DFT results

[r²SCAN+rVV10] Ti2SeS3 (P-3m1): density = 3.75 g cm⁻³, ΔE vs. competing phases = 4 meV atom⁻¹, energy of cohesion = 5.09 eV/atom, total DOS at the Fermi energy = 0.05 per eV per atom
[r²SCAN+rVV10] Ag2Be7Te8 (P-4m2): bulk modulus B0 = 61 GPa
[DFT (r2SCAN)] indium(III) oxide (Pbcn, no. 60): average volume per atom = 12.3 Å^3/atom; vs experimental value: In2O3 (R-3c): volume = 12.61 Å³/atom (diffraction)
[r²SCAN with independent particles and HSE06's gap] NaLuO2 (R-3m), gap: HSE06, wavelength: 589, thickness: 500: polarization anisotropy of the absorption onset = 0.12 eV, abs. coeff. (589 nm) = 0.00 per μm, theoretical maximum solar cell efficiency for a film 500 nm thick = 0.0 %, high-frequency dielectric constant ε∞ in the independent-particle approximation = 3.34, Abbe number (νd) = 43.7
[hybrid DFT (HSE06)] BaY4Ge3Si2O17 (P-1): enthalpy of formation = -2.93 eV/atom
[DFT (r2SCAN)] AlIr3Si3 (P4_12_12, no. 92): modulus of elasticity in shear = 96 GPa, elastic modulus (E) = 241 GPa
[hybrid DFT (HSE06)] TaNaSe2 (P6_3/mmc, no. 194): calculated direct band gap = 1.72 eV
[DFT (r2SCAN)] gallium tantalate (Cmmm, no. 65): average volume per atom = 10.9 Å^3/atom